Mn4Pt2C (Fd-3m)
functional: DFT (PBE)
lattice constant a: 11.40 Å

CoCu (P63/mmc)
functional: DFT (PBEsol)
lattice constant a: 2.455 Å
length of lattice vector c: 8.327 Å
volumetric mass density: 9.355 g cm⁻³
nearest-neighbor distance averaged over all atoms: 2.455 Å
minimum first-shell distance around Co: 2.455 Å
longest Co–X distance (X = first-shell neighbor): 2.519 Å

Hf3CoAu5 (R-3)
functional: DFT (PBE)
lattice constant a: 8.127 Å
length of lattice vector c: 17.20 Å

BST 50/50 (Amm2), -0.75% uniaxial strain parallel to [001]
functional: DFT (PBE)
lattice constant a: 3.964 Å
b lattice parameter: 7.934 Å
length of lattice vector c: 8.192 Å
volumetric mass density: 5.372 g cm⁻³
nearest-neighbor distance averaged over all atoms: 2.079 Å
minimum first-shell distance around Sr: 2.701 Å

LuNiGe2 (Immm)
functional: DFT (PBE)
lattice constant a: 4.118 Å
b lattice parameter: 8.458 Å
length of lattice vector c: 15.82 Å
observed: a = 4.092, b = 8.418, c = 15.742 Å (293 K, diffraction, on the paper's own axes)

Ba3V2P4O18 (P-1)
functional: PBE+U
lattice constant a: 4.833 Å
b lattice parameter: 8.984 Å
length of lattice vector c: 9.553 Å

AlB5N4P2 (Amm2)
functional: PBE+D3(BJ)
lattice constant a: 6.694 Å
b lattice parameter: 2.817 Å
length of lattice vector c: 15.06 Å
volumetric mass density: 2.327 g cm⁻³
nearest-neighbor distance averaged over all atoms: 1.557 Å

Pd2As (Cmc21), ε_biax = -1.5% in the (001) plane
functional: r2SCAN meta-GGA
lattice constant a: 3.354 Å
b lattice parameter: 16.63 Å
length of lattice vector c: 6.669 Å
volumetric mass density: 10.28 g cm⁻³
nearest-neighbor distance averaged over all atoms: 2.532 Å
minimum first-shell distance around As: 2.497 Å
observed: Pd2As (Cmc21): a = 3.245, b = 16.844, c = 6.576 Å (diffraction, on the paper's own axes); unstrained Pd2As (palladoarsenide, P2/m): density = 10.54 g/cm³ (X-ray density)